GGA-PBEsol run on CdPbSeTe in P2/m, No. 10 finished: calculated band gap Eg = 0.00 eV
HSE run on ε-Pu (remark: not the ground state) finished: magnetization M = 5.95 Bohr magnetons per atom
SevenNet-0+D3(BJ) (machine-learned potential) run on Sn4HfSe10 in P-3m1, No. 164 (remark: doubtful: it relaxed to a cell whose proportions differ from the given one's by over 8%) finished: lowest optical phonon frequency at Γ (imaginary shown as negative) = 11.93 cm^-1
HISS run on La2Pt2O7 in Fd-3m finished: calculated Eg^dir = 3.901 eV
r²SCAN run on Sn2Pb3MgS6 in P3m1, No. 156 finished: atomic volume = 24.4 A^3/atom
r2SCAN+D3(BJ) run on ZrSe3 in P21/m, No. 11, +2% (001) biaxial strain finished: atomic volume = 24.6 A^3/atom; vs measured: unstrained ZrSe3 (P21/m): volume = 23.74 Å³/atom (diffraction)
r²SCAN run on BiCaF6 in P-3, No. 147 (remark: doubtful: it includes the strain energy of another functional's geometry) finished: energy relative to the R-3 ordering = 131.0 meV per atom
GGA-PBEsol run on Cu7Ag in Fm-3m finished: formation energy from the elements = 0.06 eV per atom
r²SCAN run on CoNiP in P4/nmm, +3% biaxial strain in the (100) plane, other dimensions held (remark: doubtful) finished: strain energy = 29.59 meV per atom
WC run on AlFe2Ti in P4/mmm, No. 123, -2.25% (100) biaxial strain finished: D(E) averaged from about 0.2 eV below to about 0.2 eV above EF = 1.202 states/eV per atom, mean Fermi speed = 2.010 10⁵ m/s, spin polarization P close to the Fermi level = -11.11 %, maximum spin magnetic moment on a single atom = 0.085 Bohr magnetons
r²SCAN run on Ta2VScO8 in P2, No. 3 finished: magnetization M = 0.17 Bohr magnetons per atom
WC run on Co3SmB2 in P6/mmm, No. 191 finished: calculated band gap Eg = 0.00 eV
WC run on In2Hg2MgSr in P-3m1, No. 164 finished: D(E) averaged from about 0.2 eV below to about 0.2 eV above EF = 0.433 states/eV per atom
TASK run on CH3F in P21/c, at 2 GPa (remark: doubtful: the cells may differ in a second way, such as a distortion that only some of them made, so their differences needn't come from the stated change) finished: mh* (harmonic average over directions) = 2.183 m_e
r²SCAN run on NaAg3HfTe4 in P-43m, +2.4% uniaxial strain along [001] finished: mh* (harmonic average over directions) = 0.519 m_e, strain energy = 1.591 meV per atom, applied uniaxial stress (σ > 0 for tension) = 0.658 GPa
LDA run on ZrSeTe in P2/m, No. 10 finished: D(E) averaged from about 0.4 eV below to about 0.4 eV above EF = 0.243 states/eV per atom
HSE12s+SOC run on Ti2HfSi3 in C2/c, No. 15 finished: calculated band gap Eg = 0.00 eV
HSE run on Al3Ni3Ru2Si2 in Amm2, No. 38, +3% (001) biaxial strain finished: atomic volume = 12.4 A^3/atom
r²SCAN run on NiCoPt6Fe4 in P4/mmm, No. 123, at p = 6 GPa finished: calculated band gap Eg = 0.00 eV
PET-OMAD-S (machine-learned potential) run on Ga8N4As3Sb in P3m1, No. 156 (remark: without LO-TO splitting) finished: highest phonon wavenumber at q = 0 (without LO–TO splitting) = 602 cm^-1
AK13 run on PbGe2SSe2 in Imm2, No. 44, at p = 6 GPa finished: calculated band gap Eg = 0.45 eV
HSE06+D3 run on Hf4SnS3Se7 in P3m1, -1.6% uniaxial strain along [1-100] finished: atomic volume = 24.6 A^3/atom
r²SCAN run on Ni4VS4 in I-42m, No. 121, using the HfNi4S4 cell parameters finished: D(E) averaged from about 0.2 eV below to about 0.2 eV above EF = 1.144 states/eV per atom
MN12-SX run on Mg3Nb6O11 in P-3m1, -1.5% biaxial strain in the (0001) plane finished: calculated Eg^dir = 1.796 eV